Simulation summary

KPt2Pb2 (C2/m) | r²SCAN | volume: 27.0 Å³/atom
monoclinic CrSn2F6 (C2/c, no. 15) | r²SCAN+U+rVV10 | volume: 14.6 Å³/atom
rhombohedral Rb3Ho3US8 (R-3m, no. 166) | r²SCAN+rVV10 | volume: 28.4 Å³/atom
tetragonal Ba2Ga7Ge (P-4m2, no. 115) | r²SCAN | volume: 22.5 Å³/atom
rhombohedral FrTe2O6 (R-3m, no. 166) | r²SCAN | volume: 15.9 Å³/atom
triclinic C19H15FeNO3 (P-1, no. 2) | r²SCAN+rVV10 | volume: 9.3 Å³/atom
Ca3Mg2Rh (C2/c) | r²SCAN | volume: 27.2 Å³/atom
monoclinic C4H4ClN3 (P21/c, no. 14) | r²SCAN+rVV10 | volume: 10.3 Å³/atom [expt.: volume 11.14 Å³/atom (125 K, diffraction)]
PdAu7In4 (P-1) | r²SCAN | volume: 20.0 Å³/atom
tetragonal MgZr (P4/nmm, no. 129) | r²SCAN | volume: 23.0 Å³/atom
K3AgNp2O9 (P-3m1) | r²SCAN | volume: 15.6 Å³/atom
rhombohedral zinc selenide (R3m, no. 160) | r²SCAN | volume: 22.8 Å³/atom [expt.: ZnSe (F-43m): volume 22.76 Å³/atom (diffraction)]
monoclinic Cu2AuF8 (C2/m, no. 12) | r²SCAN+rVV10 | volume: 13.0 Å³/atom
rhombohedral Zr3Ru4Sb (R-3m, no. 166) | r²SCAN | volume: 17.1 Å³/atom
monoclinic NbMoSe5 (P21/m, no. 11) | r²SCAN+rVV10 | volume: 21.9 Å³/atom
Ti3Pd2Al3 (Pmmm) | r²SCAN | volume: 15.4 Å³/atom
monoclinic K2AgNpCl8 (P2/m, no. 10) | r²SCAN+rVV10 | volume: 30.0 Å³/atom
monoclinic Ba8PtAs2 (C2/m, no. 12) | r²SCAN | volume: 48.6 Å³/atom
Sr2CuGe2 (C2/m) | r²SCAN | volume: 25.4 Å³/atom
orthorhombic BaYCuTeS2 (Cmcm, no. 63) | r²SCAN+rVV10 | volume: 26.9 Å³/atom
Ni3Pt (Cmcm) | r²SCAN | volume: 12.0 Å³/atom
InCr5S8 (P1) | r²SCAN | volume: 18.4 Å³/atom
Rb2Hg2TeO6 (C2/m) | r²SCAN | volume: 17.5 Å³/atom
orthorhombic Nb2Zn2Al (Cmmm, no. 65) | r²SCAN | volume: 15.8 Å³/atom
monoclinic VFe2Pd8 (C2/m, no. 12) | r²SCAN | volume: 14.5 Å³/atom
orthorhombic Rb2NaZnBi2 (Ibam, no. 72) | r²SCAN+rVV10 | volume: 35.7 Å³/atom
tetragonal PrCo4B4 (P42/n, no. 86) | r²SCAN | volume: 10.5 Å³/atom
monoclinic phosphoric acid (P21/c, no. 14) | r²SCAN+rVV10 | volume: 9.4 Å³/atom [expt.: volume 9.01 Å³/atom (295 K, diffraction)]
monoclinic ZnCm2TiO6 (P21/c, no. 14) | r²SCAN | volume: 12.0 Å³/atom
tetragonal LaYZr2 (P4mm, no. 99) | r²SCAN | volume: 29.4 Å³/atom
OsBr3Cl (Cc) | r²SCAN+rVV10 | volume: 26.9 Å³/atom
trigonal K3TmSb2O6 (P-3m1, no. 164) | r²SCAN | volume: 18.3 Å³/atom